First-principles data

stannite SnCdCu2Se4 [I-42m], substitutional Ge impurity at the Sn site (Ge_Sn), 1 out of 4 by hybrid DFT (HSE06) (remark: doubtful) -> calculated largest eigenvalue gap in the neighborhood of the Fermi level 0.665 eV; vs experiment: undoped SnCdCu2Se4 (tetragonal, I-42m): band gap 0.96 eV
Cu2GeS3 [Fdd2], substitutional Se impurity at the S site (Se_S) (site 1 of 3), 1 out of 12 by HSE03 -> calculated largest eigenvalue gap in the neighborhood of the Fermi level 0.777 eV, calculated E_gap (HOMO-LUMO) 0.777 eV; vs experiment: undoped Cu2GeS3 (Cc): band gap 1.65 eV (powder, 295 K, quantum-efficiency edge)
Ta2Zn3O8 [C2/c], substitutional Ca impurity at the Zn site (Ca_Zn) (site 2 of 2), 1 out of 6 by DFT (r2SCAN) -> calculated largest eigenvalue gap in the neighborhood of the Fermi level 4.155 eV, calculated E_gap (HOMO-LUMO) 4.155 eV; vs experiment: undoped Ta2Zn3O8 (C2/c): band gap 4.5 eV (powder, UV-Vis diffuse reflectance)
ordered Rb0.5Li0.5Cl [Cmcm], substitutional Se impurity at the Cl site (Se_Cl) (4-fold site), 1 out of 24 by DFT-PBEsol -> calculated largest eigenvalue gap in the neighborhood of the Fermi level 3.537 eV, calculated E_gap (HOMO-LUMO) 0.250 eV
ordered ZnS0.75Se0.25 [Cm] by WC -> calculated largest eigenvalue gap in the neighborhood of the Fermi level 1.871 eV, calculated E_gap (HOMO-LUMO) 1.871 eV
InBi2Sb3Te9 [P3m1], neutral Te vacancy (V_Te) (site 4 of 9), 45-atom simulation cell by r2SCAN+D3(BJ) -> calculated largest eigenvalue gap in the neighborhood of the Fermi level 0.253 eV, calculated E_gap (HOMO-LUMO) 0.253 eV
Cd2Zn3STe4 [Cm], neutral H interstitial, 40-atom cell by DFT (r2SCAN) -> calculated largest eigenvalue gap in the neighborhood of the Fermi level 0.463 eV, calculated E_gap (HOMO-LUMO) 0.000 eV
In7P3As4 [R3], substitutional Se impurity at the P site (Se_P), 1 out of 6 by hybrid DFT (HSE06) -> calculated largest eigenvalue gap in the neighborhood of the Fermi level 0.563 eV, calculated E_gap (HOMO-LUMO) 0.000 eV
MnLiPO5 [P-1] by GW (G0W0 from r2SCAN) -> calculated largest eigenvalue gap in the neighborhood of the Fermi level 2.698 eV, calculated E_gap (HOMO-LUMO) 2.698 eV
Na4Ag2SbBi [Amm2], neutral Ag vacancy, 32-atom cell by hybrid DFT (HSE06) -> calculated largest eigenvalue gap in the neighborhood of the Fermi level 0.536 eV, calculated E_gap (HOMO-LUMO) 0.000 eV
Mo2WS5Te, neutral S vacancy (V_S) (site 2 of 5) in a sheet, 27-atom simulation cell by DFT-PBEsol -> calculated largest eigenvalue gap in the neighborhood of the Fermi level 0.982 eV, calculated E_gap (HOMO-LUMO) 0.982 eV
CaAlAsO [P63mc], neutral Al interstitial, 32-atom cell by DFT (r2SCAN) (remark: doubtful: the moment doesn't fit the electron count, so bands are partly filled on this k-mesh) -> calculated largest eigenvalue gap in the neighborhood of the Fermi level 1.325 eV, calculated E_gap (HOMO-LUMO) 0.000 eV
AlZrTaO6 [P42nm], neutral O interstitial, 36-atom cell by hybrid DFT (HSE06) -> calculated largest eigenvalue gap in the neighborhood of the Fermi level 4.797 eV, calculated E_gap (HOMO-LUMO) 4.797 eV
ordered Ge0.125Si0.875 [Cm] by vdW-DF-C09 -> calculated largest eigenvalue gap in the neighborhood of the Fermi level 0.498 eV, calculated E_gap (HOMO-LUMO) 0.498 eV
ordered Mg0.75Cd0.25Se [P-43m], neutral Se vacancy (V_Se), 32-atom simulation cell by DFT (LDA) -> calculated largest eigenvalue gap in the neighborhood of the Fermi level 1.963 eV, calculated E_gap (HOMO-LUMO) 1.963 eV
B6PAs3Sb2 [P3m1], substitutional Bi impurity at the As site (Bi_As) (site 1 of 3), 1 out of 12 by hybrid DFT (HSE06) -> calculated largest eigenvalue gap in the neighborhood of the Fermi level 1.079 eV, calculated E_gap (HOMO-LUMO) 1.079 eV
Al3Ga2PAs4 [R3m] by GW (G0W0 from r2SCAN) -> calculated largest eigenvalue gap in the neighborhood of the Fermi level 2.079 eV, calculated E_gap (HOMO-LUMO) 2.079 eV
Ga8Te4Se3S [P1] by r2SCAN-L -> calculated largest eigenvalue gap in the neighborhood of the Fermi level 0.376 eV, calculated E_gap (HOMO-LUMO) 0.376 eV
GaAlAsSb [R3m], Mg substituting for Ga (next to 4 As), 1 in 8 by DFT (r2SCAN) -> calculated largest eigenvalue gap in the neighborhood of the Fermi level 0.510 eV, calculated E_gap (HOMO-LUMO) 0.000 eV
Ca2RaSb2 [P-3m1], substitutional S impurity at the Sb site (S_Sb), 1 out of 12 by hybrid DFT (HSE06) -> calculated largest eigenvalue gap in the neighborhood of the Fermi level 1.815 eV, calculated E_gap (HOMO-LUMO) 0.000 eV
Co5V4Sb5 [I-4] by hybrid DFT (HSE06) -> calculated largest eigenvalue gap in the neighborhood of the Fermi level 1.361 eV, calculated E_gap (HOMO-LUMO) 1.361 eV
Cs2PtF4Cl2 [I4/mmm], Rb substituting for Cs, 1 in 8 by HSE03 -> calculated largest eigenvalue gap in the neighborhood of the Fermi level 3.237 eV, calculated E_gap (HOMO-LUMO) 3.237 eV
alpha-PbO2-type SnO2 [Pbcn], Ru substituting for Sn, 1 in 8 by hybrid DFT (HSE06) -> calculated largest eigenvalue gap in the neighborhood of the Fermi level 2.018 eV, calculated E_gap (HOMO-LUMO) 2.018 eV, total magnetization of the cell 2 μB; vs experiment: SnO2 (Pbcn): band gap 3.74 eV (film, optical transmission)
w-BN by evGW0@r2SCAN -> calculated largest eigenvalue gap in the neighborhood of the Fermi level 6.767 eV, calculated E_gap (HOMO-LUMO) 6.767 eV; vs experiment: BN (hexagonal, P63/mmc): band gap 6.4 eV (approximate)
HgSrAs2O7 [P-1] by GW (G0W0 from r2SCAN) -> calculated largest eigenvalue gap in the neighborhood of the Fermi level 3.607 eV, calculated E_gap (HOMO-LUMO) 3.607 eV
Bi4Si3O12 [I-43d], substitutional H impurity at the O site (H_O), 1 out of 24 by hybrid DFT (HSE06) -> calculated largest eigenvalue gap in the neighborhood of the Fermi level 2.883 eV, calculated E_gap (HOMO-LUMO) 1.682 eV, total magnetization of the cell 1 μB, largest single-site spin moment (m_max) 0.182 μB; vs experiment: undoped Bi4Si3O12 (I-43d): optical gap 4.35 eV (single crystal, transmission cut-off wavelength)
MgBa2O3 [C2/c], substitutional S impurity at the O site (S_O) (site 1 of 4), 1 out of 12 by RS-DDH -> calculated largest eigenvalue gap in the neighborhood of the Fermi level 5.563 eV, calculated E_gap (HOMO-LUMO) 5.563 eV
WMoSeTe3, sheet by hybrid DFT (HSE06) -> calculated largest eigenvalue gap in the neighborhood of the Fermi level 1.567 eV, calculated E_gap (HOMO-LUMO) 1.567 eV
Sn2ZrHfS8 [C2/m] by HSE06@PBE -> calculated largest eigenvalue gap in the neighborhood of the Fermi level 1.183 eV, calculated E_gap (HOMO-LUMO) 1.183 eV
stannite SnHgCu2Te4 by hybrid DFT (HSE06) -> calculated largest eigenvalue gap in the neighborhood of the Fermi level 0.383 eV, calculated E_gap (HOMO-LUMO) 0.383 eV
W4S7Te [Pm] by rev-vdW-DF2 -> calculated largest eigenvalue gap in the neighborhood of the Fermi level 0.816 eV, calculated E_gap (HOMO-LUMO) 0.816 eV
Ga2Ag2Se3Po [C2], neutral Po vacancy (V_Po), 32-atom simulation cell by MGGAC -> calculated largest eigenvalue gap in the neighborhood of the Fermi level 1.467 eV, calculated E_gap (HOMO-LUMO) 1.467 eV